When ZnInGaSe4 (I-4) is calculated with evGW0 from r2SCAN, the Eg^dir (evGW₀) is 2.39 eV.
When ZnIn2Se4 (I-4) is calculated with evGW0 from r2SCAN, the Eg^dir (evGW₀) is 2.34 eV. Experimentally, ZnIn2Se4 (I-4) has a smallest direct gap of 1.82 eV (thiogallate, 300 K, optical).
When TaO₅As (P2₁2₁2₁, orthorhombic) is calculated with evGW0 from r2SCAN, the Eg^dir (evGW₀) is 6.34 eV.
We ran evGW0 from PBE on KGeBr₃ (potassium germanium bromide) (R3c, rhombohedral) and found that its Eg^dir (evGW₀) is 3.22 eV.
When CsHfO₅H₅ (Cm, monoclinic) is calculated with evGW0 from r2SCAN, the Eg^dir (evGW₀) is 7.98 eV.
When W₂NbHSe₆ (Cm, monoclinic) is calculated with evGW0 from PBE, the Eg^dir (evGW₀) is 1.27 eV.
When NaAuS2 (C2/m) is calculated with evGW0 from PBE, the Eg^dir (evGW₀) is 2.34 eV.
When α-lithium gallate is calculated with evGW0 from r2SCAN, the Eg^dir (evGW₀) is 7.39 eV. In experiments on LiGaO2 (Pna21), the band gap is 5.2 eV.
We ran evGW0 from PBE on SiH2 (Pnma) and found that its Eg^dir (evGW₀) is 4.87 eV.
We ran evGW0 from PBE on AuRb₄Cl₃ (P4/mmm, tetragonal) and found that its Eg^dir (evGW₀) is 4.61 eV.
When trigonal magnesium antimonide is calculated with evGW0 from PBE, the Eg^dir (evGW₀) is 1.84 eV.
When CsGeI3 (R3m) is calculated with evGW0 from r2SCAN, the Eg^dir (evGW₀) is 1.51 eV. Experiment gives it a band gap of 1.53 eV.
We ran evGW0 from r2SCAN on Sr₇H₁₂Br₂ (P6̄, hexagonal) and found that its Eg^dir (evGW₀) is 6.47 eV.
We ran evGW0 from PBE on Cd₂CaSb₂ (P3̄m1, trigonal) and found that its Eg^dir (evGW₀) is 0.80 eV.
We ran evGW0 from r2SCAN on KGa2I2Br5 (P1) and found that its Eg^dir (evGW₀) is 5.76 eV.
When GaAlP₂O₈ (C2, monoclinic) is calculated with evGW0 from r2SCAN, the Eg^dir (evGW₀) is 9.36 eV.
We ran evGW0 from r2SCAN on AlKGe (P6̄m2, hexagonal) and found that its Eg^dir (evGW₀) is 1.22 eV.
We ran evGW0 from r2SCAN on Ti₂CaBaO₆ (Amm2, orthorhombic) and found that its Eg^dir (evGW₀) is 5.24 eV.
We ran evGW0 from r2SCAN on orthorhombic zinc silicon nitride (Pna2₁, orthorhombic) and found that its Eg^dir (evGW₀) is 5.80 eV.
We ran evGW0 from PBE on MgRbSb (P4/nmm, tetragonal) and found that its Eg^dir (evGW₀) is 2.17 eV.
We ran evGW0 from PBE on LaTlTe₂ (R3̄m, rhombohedral) and found that its Eg^dir (evGW₀) is 2.83 eV.
We ran evGW0 from PBE on rock-salt BaO (Fm-3m) and found that its Eg^dir (evGW₀) is 4.01 eV. Experiment gives it a smallest direct gap of 3.98 eV (NaCl type, single crystal, 2 K, direct gap at X point).
When K₂SiH₂F₄ (Imm2, orthorhombic) is calculated with evGW0 from PBE, the Eg^dir (evGW₀) is 10.33 eV.
When tetragonal scheelite bismuth vanadate is calculated with evGW0 from PBE, the Eg^dir (evGW₀) is 3.90 eV.
We ran evGW0 from PBE on IrCaRbH₆ (F4̄3m, cubic) and found that its Eg^dir (evGW₀) is 5.47 eV.
When rhombohedral sodium niobate (R3c, rhombohedral) is calculated with evGW0 from r2SCAN, the Eg^dir (evGW₀) is 4.88 eV. Experiment gives NaNbO3 (Pbcm) a smallest direct gap of 4.45 eV (295 K, spectroscopic ellipsometry).